{"formula": "rhombohedral CuPdF6", "sg": "No. 148", "case": "Au substitutional on Cu, 1 in 4", "xc": "GGA-PBEsol", "density of states within about 0.4 eV of the Fermi level [states/eV per atom]": 0.370, "spin polarisation near the Fermi level [%]": -74.24, "net spin moment of the cell [μB]": 4, "largest spin moment on one atom [μB]": 0.715}
{"formula": "monoclinic Pt2CoGe4", "sg": "No. 12", "xc": "rev-vdW-DF2", "density of states within about 0.2 eV of the Fermi level [states/eV per atom]": 0.340}
{"formula": "orthorhombic BiAg4In2Sb", "sg": "No. 38", "xc": "PET-OMAD-S (machine-learned potential)", "elastic Debye temperature [K]": 149.7}
{"formula": "BaCu2SnS4", "sg": "P3121", "case": "Se substituting for S (site 1 of 2), 1 in 12", "xc": "GGA-PBEsol", "calculated widest gap near the Fermi level [eV]": 0.378, "calculated gap between filled and empty levels [eV]": 0.378, "experiment": "undoped BaCu2SnS4 (P3221): band gap = 1.88 eV (UV-vis diffuse reflectance)"}
{"formula": "trigonal SnLaMg", "sg": "No. 157", "xc": "r2SCAN+D3(BJ)-ATM+SOC", "density of states within about 0.4 eV of the Fermi level [states/eV per atom]": 0.730}
{"formula": "tetragonal Ga3In5Ba2", "sg": "No. 115", "xc": "WC", "density of states within about 0.4 eV of the Fermi level [states/eV per atom]": 0.309}
{"formula": "tetragonal Sn2Co", "sg": "No. 140", "case": "Sc substitutional on Co, 1 in 8", "xc": "r²SCAN", "density of states within about 0.4 eV of the Fermi level [states/eV per atom]": 0.575}
{"formula": "rhombohedral CoAuO2", "sg": "No. 166", "case": "neutral O-site vacancy, 28-atom cell", "xc": "r²SCAN", "mean outward shift of the defect site's first shell of neighbours [Å]": -0.263, "largest shift of a host atom [Å]": 0.980}
{"formula": "hexagonal AuYO2", "sg": "No. 194", "case": "neutral interstitial O, 32-atom cell", "xc": "r²SCAN", "calculated widest gap near the Fermi level [eV]": 1.106}
{"formula": "cubic GaRh7", "sg": "No. 225", "case": "neutral Ga-site vacancy, 32-atom cell", "xc": "r2SCAN+SOC", "density of states within about 0.4 eV of the Fermi level [states/eV per atom]": 1.066}
{"formula": "tetragonal Al2Zn2Sr (100) surface", "sg": "No. 139", "case": "8.4 Å film", "xc": "PET-OMAD-S (machine-learned potential)", "surface energy [J/m²]": 1.0}
{"formula": "tetragonal Bi3Hf2Cu", "sg": "No. 115", "case": "Sb substitutional on Bi (8-fold site), 1 in 12", "xc": "r²SCAN", "lattice constant a [Å]": 4.017, "lattice constant c [Å]": 8.691, "mean distance from the doped site to its 8 nearest neighbours [Å]": 2.887, "change in volume per atom [%]": -0.718}
{"formula": "VMo4GeSi2", "sg": "I4/mcm", "case": "(101) surface, 8.6 Å film", "xc": "HSEsol", "density of states within about 0.2 eV of the Fermi level [states/eV per atom]": 0.486}
{"formula": "tetragonal Pd3Ir (100) surface", "sg": "No. 139", "case": "5.8 Å film", "xc": "r²SCAN", "work function [eV]": 5.2}
{"formula": "monoclinic GeCu2O4", "sg": "No. 15", "case": "Ag substitutional on Cu, 1 in 8", "xc": "r²SCAN", "remark": "doubtful", "substitution energy [eV]": 1.7}
{"formula": "Ir3Zn", "sg": "I4/mmm", "case": "(100) surface, 9.6 Å film", "xc": "r²SCAN", "surface energy [J/m²]": 2.7}
{"formula": "tetragonal Rb2SeBr4", "sg": "No. 139", "case": "I substitutional on Br, 1 in 16", "xc": "vdW-DF3-opt1", "substitution energy [eV]": 0.3}
{"formula": "Sc2Se3", "sg": "P-31c", "case": "neutral O interstitial, 40-atom cell, Se-rich", "xc": "DFT-LDA", "remark": "doubtful: it includes the strain energy of another functional's geometry", "formation energy [eV]": -2.2}
{"formula": "monoclinic Ni5Co (001) surface", "sg": "No. 10", "case": "6.0 Å film", "xc": "vdW-DF-cx", "magnetic moment [μB per atom]": 0.8}
{"formula": "orthorhombic NiZrSi2", "sg": "No. 63", "case": "Cu substitutional on Ni, 1 in 8", "xc": "SOGGA", "density of states within about 0.4 eV of the Fermi level [states/eV per atom]": 0.278}
{"formula": "monoclinic Zn3MgO4", "sg": "No. 9", "case": "neutral interstitial Zn, 32-atom cell, from the pure elements", "xc": "MACE-MPA-0 (machine-learned potential)", "formation energy [eV]": 3.8}
{"formula": "tetragonal Ag6Co2Ti3Zr5", "sg": "No. 107", "xc": "EAM (force field)", "bulk modulus [GPa]": 116}
{"formula": "stannite-type SnZnCu2Se4", "xc": "HSE", "remark": "doubtful", "calculated widest gap near the Fermi level [eV]": 0.630, "experiment": "SnZnCu2Se4 (tetragonal (kesterite or stannite), I-4): band gap = 0.95 eV (300 K, spectroscopic ellipsometry)"}
{"formula": "hexagonal Al3CuNb2 (10-10) surface", "sg": "No. 194", "case": "4.4 Å film", "xc": "r²SCAN", "density of states within about 0.2 eV of the Fermi level [states/eV per atom]": 0.820}